According to DFT (PBEsol), an InScY2N4(11-20) slab [R-3m] (6.7 Å film) has a computed smallest direct gap of 1.012 eV.

At the rev-vdW-DF2 level, CdGeO3 [R-3c] shows a computed smallest direct gap of 1.183 eV.

According to DFT (PBEsol), a Pt3Ti3Ge2Si(100) slab [I-4m2] (8.4 Å film) (remark: doubtful: the gap is so narrow that the bands may be crossed or inverted) has a computed smallest direct gap of 0.087 eV.

At the DFT (r2SCAN) level, an Ag3PS4(100) slab [Pmn2_1] (15.1 Å film) shows a computed smallest direct gap of 2.006 eV. Experiment gives bulk Ag3PS4 (Pmn21) a band gap of 2.43 eV (powder, diffuse reflectance).

According to HSE06@PBE, the (100) surface of β-Ga2O3 [C2/m] (6.0 Å film) has a computed smallest direct gap of 3.939 eV. When bulk Ga2O3 (β, C2/m) is measured, the smallest direct gap is 4.9 eV (ARPES).

According to HSEsol, the (001) surface of GeSiO4 [P21/c] (7.1 Å film) has a computed smallest direct gap of 4.871 eV.

At the PBE0@PBE level, the (11-20) surface of Al2AsSb [R3m] (8.5 Å film) shows a computed smallest direct gap of 2.572 eV.

According to HSE06@PBE, Al4GaAs5 [Imm2] has a computed smallest direct gap of 2.126 eV.

According to PBE0@PBE, an atomically thin sheet of SnGeS4 [P2/m] (1 layer) has a computed smallest direct gap of 2.606 eV.

At the HSEsol level, In2ScN3 [Cmc2_1] shows a computed smallest direct gap of 2.638 eV.

At the DFT (PBE) level, a ZnMgO2(110) slab [P4/mmm] (4.3 Å film) shows a computed smallest direct gap of 2.488 eV. In the lab, ZnMgO2 (alloy, P63mc) shows a band gap of 4.5 eV (film).

At the HSE06@PBE level, a sheet of β-GaS [P63/mmc] (1 layer) shows a computed smallest direct gap of 3.697 eV. In the lab, bulk GaS (P63/mmc) shows a smallest direct gap of 2.79 eV (powder, diffuse reflectance).

According to DFT (PBEsol), an Al2GaIn2As5(11-20) slab [R3m] (4.1 Å film) has a computed smallest direct gap of 1.786 eV.

According to DFT (PBE), Al2PAs [R3m] has a computed smallest direct gap of 2.086 eV.

According to DFT (PBE), zinc blende CdS [F-43m] has a computed smallest direct gap of 1.127 eV. Experimentally, it has a band gap of 2.5 eV (cubic, direct).

According to hybrid DFT (HSE06), a ZnMg5O6(010) slab [Cmmm] (12.7 Å film) has a computed smallest direct gap of 4.930 eV.

At the HSEsol level, an atomically thin sheet of BiSbSe2I2 [P2_1/m] (1 layer) shows a computed smallest direct gap of 1.954 eV.

According to rSCAN, a Ga3In2P5(11-20) slab [R3m] (5.9 Å film) has a computed smallest direct gap of 0.914 eV. As measured, Ga0.6In0.4P (alloy, F-43m) has a band gap of 1.85 eV (approximate, 30-35 nm film made by In ion implantation into GaP(111) and annealing).

According to PBE+D3(BJ), an atomically thin sheet of Bi4Sb2Te9 [C2/m] (2 layers) has a computed smallest direct gap of 0.511 eV.

According to hybrid DFT (HSE06), a rock salt PbTe(001) slab [Fm-3m] (13.1 Å film) has a computed smallest direct gap of 1.626 eV. Measurements on bulk PbTe (rocksalt, Fm-3m) find a smallest direct gap of 0.32 eV (300 K).

According to DFT (LDA), a M'-type TaYO4(010) slab (11.1 Å film) has a computed smallest direct gap of 4.107 eV. As measured, bulk TaYO4 (C2/c) has an optical gap of 5.0 eV (single crystal, absorption edge from Tauc plots of polarized transmittance).

At the optB88-vdW level, ScGe2SbSe5 [P3m1] shows a computed smallest direct gap of 0.754 eV.

According to hybrid DFT (HSE06), a Si2GeSn(11-20) slab [P3m1] (6.2 Å film, hydrogen-capped) has a computed smallest direct gap of 3.053 eV.

According to PBE+D3(BJ), an atomically thin sheet of Ga2SeS [P6_3mc] (3 layers) has a computed smallest direct gap of 1.404 eV.

According to hybrid DFT (HSE06), a chalcopyrite InCuTe2(110) slab (8.7 Å film) has a computed smallest direct gap of 1.592 eV. In the lab, bulk InCuTe2 (I-42d) shows a band gap of 1.06 eV.

According to DFT (PBEsol), Al2GaAs3 [Imm2] has a computed smallest direct gap of 1.347 eV.

At the hybrid DFT (HSE06) level, the (110) surface of zinc-blende HfC [F-43m] (3.6 Å film) shows a computed smallest direct gap of 1.322 eV.

At the PBE0@PBE level, the (110) surface of ZnO [F-43m] (6.4 Å film) shows a computed smallest direct gap of 3.760 eV. As measured, bulk ZnO (zinc blende, F-43m) has a band gap of 3.27 eV.

According to hybrid DFT (HSE06), the (100) surface of rutile-type ZrO2 [P42/mnm] (9.7 Å film) has a computed smallest direct gap of 5.694 eV. Measurements on bulk ZrO2 (monoclinic, P21/c) find a smallest direct gap of 5.3 eV (electron energy loss spectroscopy).

According to HSE06@PBE, an AlGa4P5(100) slab [Imm2] (5.8 Å film) has a computed smallest direct gap of 1.424 eV.

According to HSE06@PBE, a (110) film of GaAs (about 8 Å thick, with Sb for the outermost As) has a computed smallest direct gap of 1.578 eV.

According to PBE+D3, chalcopyrite-type ZnGeP2 has a computed smallest direct gap of 1.285 eV. Experimentally, it has a smallest direct gap of 2.37 eV (chalcopyrite, 298 K).